Computed values

| compound | space group | system | functional | remark | result | lab value |
|---|---|---|---|---|---|---|
| Ti4C3N | Pm-3m | S substituting for C, 1 in 12 | vdW-DF | doubtful: it includes the strain energy of another functional's geometry | energy of substitution 0.33 eV | - |
| tetragonal Pb₂SSe (100) | P4/nmm, no. 129 | 4.2 Å film | HSE06@PBE | - | computed smallest direct gap 2.384 eV | bulk PbS0.5Se0.5 (alloy, Fm-3m): band gap = 0.33 eV (300 K) |
| cubic silver oxide (111) | - | 10.9 Å film | PBEsol | - | VBM depth below vacuum 5.03 eV | - |
| monoclinic InGa₄P₅ | Cm, no. 8 | neutral phosphorus vacancy (site 3 of 5), 30-atom cell | PBE | doubtful | net spin magnetic moment per cell 0.103 μB; maximum site-projected spin moment 0.012 μB | - |
| HfC (hafnium carbide) | - | (001) film, about 12 Å thick | PBEsol | - | unit-cell edge length a 3.256 angstrom; ⟨dNN⟩ 2.265 angstrom; vertical distance between the top and bottom atoms 9.278 angstrom | - |
| orthorhombic Ta₃VO₈ | Cmmm, no. 65 | neutral tantalum vacancy (site 2 of 2), 24-atom cell | PBE | - | average nearest-neighbor outward relaxation at the defect site 0.220 angstrom; maximum host-atom displacement 0.319 angstrom | - |
| monoclinic Ga₂Al₃As₄Sb | Cm, no. 8 | neutral arsenic vacancy (site 2 of 4), 30-atom cell, from the pure elements | PBE | doubtful | formation energy E_f 3.75 eV | - |
| monoclinic Hf₃ZrS₄Se₄ | Pm, no. 6 | sheet, 1 layer | PBE | - | electron effective mass 0.35 m_e | - |
| Mo2S2SeTe | P3m1 | neutral Se-on-Te antisite, 24-atom cell | PBE+rVV10L | - | computed largest energy gap near the Fermi level 0.375 eV; computed highest occupied to lowest unoccupied eigenvalue gap 0.375 eV | - |
| 3R-TaS2 | R3m | sheet, 4 layers | LDA | - | electronic DOS in a window of about ±0.2 eV centered on the Fermi energy 0.738 states/eV per atom | - |
| theta-Al2O3 | C2/m | (110) surface, 11.4 Å film | PBE+D3(BJ) | - | VBM depth below vacuum 6.49 eV | - |
| rhombohedral NaTaN₂ (112̄0) | R3̄m, no. 166 | 4.7 Å film | r2SCAN | - | VBM depth below vacuum 3.72 eV | - |
| monoclinic In₂AlPAs₂ | Cm, no. 8 | - | MACE-MPA-0 (machine-learned potential) | - | bulk elastic modulus 66 GPa | - |
| tetragonal Si₅C (100) | I4̄m2, no. 119 | 7.1 Å film, hydrogen-capped | PBE | - | VBM depth below vacuum 4.00 eV | - |
| cubic Mn₄CoNi₃Al₄Si₄ | P4̄3m, no. 215 | - | PET-OMat-S (machine-learned potential) | - | ΔEf -0.42 eV per atom | - |
| monoclinic Ge₂Si | C2/m, no. 12 | aluminum dopant on a silicon site, 12.5% Al | PBE | - | computed largest energy gap near the Fermi level 0.295 eV; computed highest occupied to lowest unoccupied eigenvalue gap 0.000 eV | - |
| tetragonal Sc₄InN₅ (110) | I4/mmm, no. 139 | 4.5 Å film | r²SCAN+D3(BJ)-ATM | - | CBM depth below vacuum 2.33 eV | - |
| monoclinic HfTiMoN₃ | Pm, no. 6 | - | MACE-MPA-0 (machine-learned potential) | - | ΔEf -1.28 eV per atom | - |
| MgSnAs2 | R3m | (11-20) surface, 8.7 Å film | PBE | - | computed VBM–CBM gap 0.56 eV | - |
| trigonal CdGeN₂ (cadmium germanium nitride) | P3m1, no. 156 | (112̄0) surface, 4.9 Å film | MACE-MPA-0 (machine-learned potential) | - | surface energy 0.84 J/m2 | - |
| In₂SeS | - | sheet | RPBE | doubtful | VBM depth below vacuum 6.21 eV | - |
| CoAg | P-6m2 | (11-20) surface, 8.1 Å film | PBE | doubtful | electronic DOS in a window of about ±0.2 eV centered on the Fermi energy 1.125 states/eV per atom | - |
| orthorhombic Ag₃Sb (100) | Pmmn, no. 59 | 9.8 Å film | PBE | - | electron work function 4.36 eV | - |
| trigonal ZrSeTe | P3m1, no. 156 | neutral zirconium vacancy, 27-atom cell, from the pure elements | rev-vdW-DF2 | doubtful: it includes the strain energy of another functional's geometry | formation energy E_f 4.84 eV | - |